crystal & space group & system & theory & remark & result & experiment \\
\hline
Si2C3 & C2/m & - & DFT-HSE06 & - & computed lowest direct bandgap 2.572 eV; optical transition energy (median) 7.115 eV & - \\
BiScCa2O6 & R-3 & - & DFT-r2SCAN & - & average electron effective mass 0.77 mₑ & - \\
AgLa5Se8 & I-4 & - & SCAN0 & - & mean atomic volume 26 Å³/atom & - \\
Al3B5N5P3 & P3m1 & - & r²SCAN+D3(BJ) & - & mean atomic volume 10 Å³/atom & - \\
cubic strontium stannate & Pm-3m & biaxially strained by +1.5% in the (111) plane & rigid-ion Morse (force field) & - & mean atomic volume 14 Å³/atom & unstrained SrSnO3 (Pnma): volume = 13.07 Å³/atom (diffraction) \\
Gd3S2F4 & I4/mmm & -1.5% uniaxial strain along [001] & DFT-HSE06 & - & near-Fermi-level density of states (DOS, window half-width ≈ 0.2 eV) 0.172 states/eV per atom; spin polarization near the Fermi level 56.84 %; max. atomic spin moment ms 7.027 Bohr magnetons; total energy per atom referenced to zero strain 1.341 meV/atom; uniaxial stress (tension positive) -1.801 GPa & - \\
SnFe7 & I4/mmm & - & DFT-PBEsol & - & magnetization M 2.0 μB per atom & - \\
BiBeNa & P4/nmm & - & DFT (LDA) & - & computed lowest direct bandgap 0.486 eV & - \\
Ni4PtFeMn4 & P4mm & biaxially strained by -0.8% in the (001) plane & PBEsol+DMFT & - & computed bandgap 0.0 eV & - \\
Co5Fe4 & I4/mmm & - & GAM & - & computed bandgap 0.0 eV & - \\
GdLa6Se8 & Fm-3m & biaxially strained by -1.2% in the (001) plane & DFT-PBEsol & doubtful & spin polarization near the Fermi level -39.04 % & - \\
nickel germanide & C2/m & biaxially strained by +1% in the (001) plane & BEEF-vdW & - & near-Fermi-level density of states (DOS, window half-width ≈ 0.2 eV) 0.399 states/eV per atom & - \\